1. rock salt ScAs in Fm3̄m: MACE-MPA-0 (machine-learned potential) bulk modulus B 83 GPa
2. In₃Pt₂ in P3̄m1: WC mean atomic volume 19.9 Å^3/atom
3. beta-Sn in I41/amd: MACE-MPA-0 (machine-learned potential) frequency of the lowest Γ-point optical mode (negative values denote imaginary frequencies) 47.75 1/cm
4. Ti₂WZrGe₄ in I4̄m2: GGA-PBE (remark: doubtful: it includes the strain energy of another functional's geometry) formation enthalpy -0.20 eV/atom
5. OsO₂ in P4₂/mnm: DFT-LDA mean atomic volume 10.1 Å^3/atom; vs experiment: volume = 10.75 Å³/atom (diffraction)
6. wurtzite ZnO in P63mc: HSE06 hybrid DFT computed band gap E_g 2.50 eV; vs experiment: band gap = 3.35 eV (wurtzite, 300 K, direct)
7. CsCl-type MgPd in Pm-3m, -1% biaxial strain in the (001) plane: GGA-PBEsol mean atomic volume 15.7 Å^3/atom; vs experiment: unstrained MgPd (Pm-3m): volume = 15.78 Å³/atom (diffraction)
8. hcp Hf: GGA-PBEsol bulk modulus B 115 GPa; vs experiment: bulk modulus = 108.85 GPa (298 K)
9. AlWZrC in P6₃mc: r2SCAN meta-GGA intrinsic resistivity at 300 K 41.4 μΩ cm
10. ordered LiZnAs₀.₂₅P₀.₇₅ in P4̄3m: PET-OMAD-S (machine-learned potential) mean atomic volume 15.6 Å^3/atom
11. ScHfN₂ in P4/nmm, (2,2) superlattice: GGA-PBE density of states within about 0.4 eV of the Fermi energy 0.226 states/eV per atom
12. ZB InP, -0.75% uniaxial deformation along [001]: GLLB-SC effective mass of electrons 0.08 mₑ; vs experiment: unstrained InP (F-43m): electron mass = 0.08 m_e (300 K)
13. Al₃Ag in I4/mmm: EAM (force field) mean atomic volume 16.7 Å^3/atom
14. NbWC in R3m: SevenNet-l3i5 (machine-learned potential) frequency of the lowest Γ-point optical mode (negative values denote imaginary frequencies) 127.5 1/cm
15. AlCo₂Ta in P4/mmm: SevenNet-0 (machine-learned potential) bulk modulus B 186 GPa
16. GaInZnSe₄ in I4̄: DFT-LDA effective mass of electrons 0.10 mₑ
17. alpha-Ca, -4.5% (001) biaxial strain, out-of-plane dimension fixed: MEAM (force field) total energy per atom referenced to zero strain 24.69 meV per atom, average in-plane stress (σ_xx + σ_yy)/2 (tensile > 0) -2.266 GPa
18. cubic CeO₂, -0.75% isotropic strain within the (001) plane: r2SCAN meta-GGA (remark: doubtful) effective mass of electrons 3.21 mₑ
19. Zn₂CaAs₂ in P3̄m1, external pressure of 2 GPa: WC effective mass of electrons 0.23 mₑ
20. Cu₂CaSi₂ in I4/mmm, lattice parameters set to SrCu₂Si₂ values: DFT-LDA computed band gap E_g 0.00 eV
21. vacancy-ordered double perovskite Rb2SnBr6 in Fm-3m: r2SCAN meta-GGA mean atomic volume 34.5 Å^3/atom
22. Zr₂CN in P3̄m1: DFT-LDA mean atomic volume 12.0 Å^3/atom
23. ordered Sc₀.₂₅Ga₀.₂₅Al₀.₅N in I4̄: PET-OMat-S (machine-learned potential) formation enthalpy -1.21 eV/atom
24. B3 BeSe, -1.5% uniaxial deformation along [111]: GGA-PBEsol (remark: without LO-TO splitting) maximum zone-center phonon frequency (no LO-TO splitting) 523 1/cm; vs experiment: BeSe (F-43m): highest zone-centre phonon = 501 cm⁻¹ (film, Raman scattering)